Simulation summary

| Formula | Symmetry | System | expt. | Method | Remark | Result |
|---|---|---|---|---|---|---|
| 15R-ZnS | R3m | (11-20) surface, 7.6 Å film | - | PBE+D3 | doubtful: it includes the strain energy of another functional's geometry | surface energy 0.68 J/m2 |
| cubic W (111) | Im-3m | 5.5 Å film | W (Im-3m): mean surface energy = 2.765 J/m² | MACE-MPA-0 (machine-learned potential) | - | surface energy 3.84 J/m2 |
| rhombohedral PdZnAl4 (11-20) | R-3m | 6.2 Å film | - | r²SCAN | - | work function 4.53 eV |
| VOBr | Pmmn | sheet, 2 layers | - | PBE+D3(BJ) | - | mean distance to the nearest neighbour 2.135 Å; height between the outermost atoms 13.81 Å; mean spacing of the layers 8.348 Å |
| C16 Zr2Ni | I4/mcm | (101) surface, 10.2 Å film | - | GGA-PBE | - | work function 3.53 eV |
| trigonal ordered Ga0.5Al0.5As0.5Sb0.5 | P3m1 | - | - | GGA-PBEsol | - | lattice constant a 4.160 Å; lattice constant c 6.868 Å |
| rhombohedral MgY2 | R32 | Sc_{Y} center (next to 4 Mg and 8 Y), 1 in 16 | - | rev-vdW-DF2 | doubtful: it includes the strain energy of another functional's geometry | substitution energy 0.03 eV |
| NiAs-type VP (10-10) | - | 10.7 Å film | - | GGA-PBEsol | - | density of states within about 0.2 eV of the Fermi level 0.878 states/eV per atom |
| tetragonal La2Ni2In | P4/mbm | - | a = 7.645, c = 3.891 Å (tetragonal Mo2FeB2 type, single crystal, powder XRD) | r²SCAN | - | lattice constant a 7.627 Å; lattice constant c 3.868 Å; density 7.527 g/cm³; mean distance to the nearest neighbour 2.799 Å; shortest distance between two atoms 2.534 Å |
| monoclinic ordered CuInS0.5Se1.5 | C2 | - | - | GGA-PBEsol | - | calculated gap between filled and empty levels 0.023 eV |
| monoclinic ordered HfS1.25Se0.75 | Cm | - | - | vdW-DF-cx | doubtful: it includes the strain energy of another functional's geometry | formation energy -1.64 eV/atom |
| Ti3Ta3Al2C4 | P-3m1 | - | - | GGA-PBE | - | density of states within about 0.4 eV of the Fermi level 0.292 states/eV per atom |
| rhombohedral ZnO | R3m | In_{Zn} center (site 4 of 5), 6.67% In | - | GGA-PBEsol | - | lattice constant a 3.251 Å; lattice constant c 39.64 Å; mean distance from the doped site to its 4 nearest neighbours 2.093 Å; change in volume per atom 2.788 % |
| rocksalt NiO (001) | - | 4.1 Å film | - | r²SCAN | not the ground state | largest spin moment on one atom 1.669 μB |
| rhombohedral Li2Si | R-3m | neutral Si_{Li} center (11-fold site), 24-atom cell | - | GGA-PBEsol | - | mean outward shift of the defect site's first shell of neighbours -0.016 Å; largest shift of a host atom 0.344 Å |
| TiSTe | - | neutral Te_{Ti} center in a sheet, under +3% of biaxial strain in its plane, 36-atom cell | - | GGA-PBEsol | doubtful | electron affinity 4.94 eV |
| GeSi7 | Pmm2 | - | - | GGA-PBEsol | - | lattice constant a 3.868 Å; lattice constant b 7.742 Å; lattice constant c 5.461 Å; density 2.734 g/cm³; mean distance to the nearest neighbour 2.360 Å; mean distance from Ge to its 4 nearest neighbours 2.398 Å |
| TiO2(B) | C2/m | (100) surface, 11.5 Å film | TiO2 (rutile, P42/mnm): electron affinity = 3.9 eV (approximate) | HSE | - | electron affinity 4.07 eV |
| hexagonal ordered Zr0.25Ti0.75 (0001) | P63/mmc | 4.7 Å film | - | EAM (force field) | - | surface energy 1.38 J/m2 |
| tetragonal CsAuCl3 perovskite | I4/mmm | neutral Cu interstitial, 30-atom cell | - | GGA-PBEsol | doubtful | net spin moment of the cell 0.396 μB; largest spin moment on one atom 0.079 μB |
| ZnTiAs2S8 | C2 | P substituting for S (site 1 of 4), 12.5% P | - | r2SCAN+D3(BJ) | - | lattice constant a 10.68 Å; lattice constant b 8.334 Å; lattice constant c 6.104 Å; mean distance from the doped site to its 2 nearest neighbours 2.205 Å; change in volume per atom 1.200 % |
| orthorhombic PtPdSi2 | Pmc21 | - | - | r²SCAN | - | calculated band gap 0.00 eV |
| NaGdO2 | I41/amd | (001) surface, 10.6 Å film | - | GGA-PBE | - | largest spin moment on one atom 6.769 μB |
| cubic MoO3 | - | - | - | GGA-PBEsol | - | highest zone-centre vibration of the computed cell 974.2 cm⁻¹ |